First-principles data

MACE-MPA-0 (machine-learned potential) gives Ni3Sn (P63/mmc, hexagonal) (uniaxially strained by -2% along [0001]) a volume of 12.8 Å³/atom. Experimentally, unstrained Ni3Sn (P63/mmc) has a volume of 12.89 Å³/atom (diffraction).